Simulation summary

AlInB$_{2}$Sb$_{4}$ in P$\bar{4}$m2, -2% (110) biaxial strain | PET-OMat-S (machine-learned potential) | volume 24.8 Å³ per atom
LaSc$_{2}$SbO$_{6}$ in R32 | SevenNet-0 (machine-learned potential) | volume 13.5 Å³ per atom
HfZr$_{2}$N$_{3}$ in P2$_{1}$/m | GGA-PBE | volume 12.0 Å³ per atom
TaNbSe5 in Cm | MACE-MPA-0 (machine-learned potential) | volume 34.0 Å³ per atom
β-calcium chromite | PBE+U | volume 10.7 Å³ per atom; vs experiment: volume = 10.23 Å³/atom (diffraction)
CdGa$_{5}$ in P$\bar{6}$m2 | PET-MAD-S 1.6 (machine-learned potential) | volume 18.7 Å³ per atom
Ru2Ir2Cu3Al7 in P4mm | PET-OMat-S (machine-learned potential) | volume 13.4 Å³ per atom
GeSiO$_{4}$ in P6$_{3}$ | MACE-MPA-0 (machine-learned potential) | volume 17.2 Å³ per atom
cubic double perovskite BYNO | r²SCAN | volume 15.1 Å³ per atom; vs experiment: volume = 14.99 Å³/atom (diffraction)
Ba3Sn2As4 in P21/c, +1.2% uniaxial strain along [001] | PET-MAD-S 1.6+D3(BJ) (machine-learned potential) | volume 32.9 Å³ per atom; vs experiment: unstrained Ba3Sn2As4 (P21/c): volume = 32.65 Å³/atom (diffraction)
YSc$_{2}$N$_{3}$ in P4/mmm, -1.5% (100) biaxial strain | GGA-PBEsol | volume 12.0 Å³ per atom
niobia (Nb$_{2}$O$_{5}$) in Pmmn | GGA-PBE | volume 14.3 Å³ per atom; vs experiment: Nb2O5 (C2/c): volume = 11.91 Å³/atom (diffraction)
MoV3Se8 in C2/m, -2.4% biaxial strain in the (001) plane | GGA-PBEsol | volume 17.8 Å³ per atom
Cd$_{2}$SSe in P3m1, P = 1 GPa | r²SCAN | volume 26.7 Å³ per atom
Na$_{2}$SrGeS$_{4}$ in I$\bar{4}$2m | MACE-MPA-0 (machine-learned potential) | volume 24.4 Å³ per atom; vs experiment: Na2SrGeS4 (R3c): volume = 23.15 Å³/atom (296 K, diffraction)
PtCu in P3m1 | MS2 | volume 13.4 Å³ per atom
NaCl-type ytterbium monosulfide | r²SCAN | volume 21.5 Å³ per atom; vs experiment: volume = 22.87 Å³/atom (diffraction)
Al$_{5}$N$_{3}$P$_{2}$ in R$\bar{3}$m | LDA | volume 10.7 Å³ per atom
Ba$_{5}$P$_{4}$ in Pnma, +1.6% strain applied along the [001] axis | GGA-PBEsol | volume 31.9 Å³ per atom; vs experiment: unstrained Ba5P4 (Pnma): volume = 32.10 Å³/atom (diffraction)
HfNb7N8 in Cmmm | PET-OMAD-S (machine-learned potential) | volume 10.6 Å³ per atom
AgCu$_{4}$NiSn$_{2}$ in R3m, P = 8 GPa | GGA-PBEsol | volume 13.6 Å³ per atom
Cu$_{3}$Sn in Pmmn, -0.8% (001) biaxial strain | MACE-MPA-0 (machine-learned potential) | volume 14.3 Å³ per atom; vs experiment: unstrained Cu3Sn (Pmmn): volume = 14.05 Å³/atom (diffraction)
1T-titanium diselenide in P$\bar{3}$m1 | PBE+D3(BJ) | volume 20.5 Å³ per atom; vs experiment: volume = 21.60 Å³/atom (diffraction)
CdIn2GeO6 in P-6m2 | GGA-PBEsol | volume 13.1 Å³ per atom